Calculated properties

We ran r2SCAN+D4 on GeAsSe [Pnna] and found that its E<sub>f</sub> is -0.21 eV/atom.
When TlBaPbF5 [Ama2] is calculated with r2SCAN, the E<sub>f</sub> is -2.96 eV/atom.
When BaScInSe4 [Pnma] is calculated with r2SCAN+rVV10, the E<sub>f</sub> is -1.67 eV/atom.
We ran r2SCAN+rVV10 on Ca<sub>2</sub>Tl<sub>3</sub>Bi<sub>3</sub> [Pmmm] and found that its E<sub>f</sub> is -0.44 eV/atom.
When BiMn<sub>2</sub>O<sub>6</sub> [P-31m] is calculated with r2SCAN+U, the E<sub>f</sub> is -1.65 eV/atom.
We ran r2SCAN on Na<sub>16</sub>W<sub>5</sub>Mo<sub>3</sub>O<sub>32</sub> [P222] and found that its E<sub>f</sub> is -2.26 eV/atom.
We ran r2SCAN+rVV10 on OsTeS [P2<sub>1</sub>3] and found that its E<sub>f</sub> is -0.26 eV/atom.
When HfPd<sub>2</sub>Zn [I4/mmm] is calculated with r2SCAN, the E<sub>f</sub> is -0.70 eV/atom.
When Li2MoO4 [R-3] is calculated with r2SCAN, the E<sub>f</sub> is -2.32 eV/atom. As measured, it has a formation enthalpy of -1520 kJ/mol, or -2.251 eV/atom (298.15 K, National Bureau of Standards evaluation of thermochemical measurements).
We ran r2SCAN on DyLuS<sub>3</sub> [Pnma] and found that its E<sub>f</sub> is -2.35 eV/atom.
We ran r2SCAN on ScPd<sub>3</sub> [P6<sub>3</sub>/mmc] and found that its E<sub>f</sub> is -0.85 eV/atom.
When LuMg<sub>2</sub> [P4/nmm] is calculated with r2SCAN, the E<sub>f</sub> is -0.03 eV/atom.
We ran r2SCAN on Sr2ZnBeO4 [I-4] and found that its E<sub>f</sub> is -2.50 eV/atom.
When NbRhSn [P63/mmc] (no spin) is calculated with r2SCAN, the E<sub>f</sub> is -0.40 eV/atom.
When Li<sub>2</sub>OsO<sub>5</sub> [R32] is calculated with r2SCAN, the E<sub>f</sub> is -1.45 eV/atom.
When Ba3La3Rh11 [P3m1] is calculated with PBE, the E<sub>f</sub> is -0.38 eV/atom.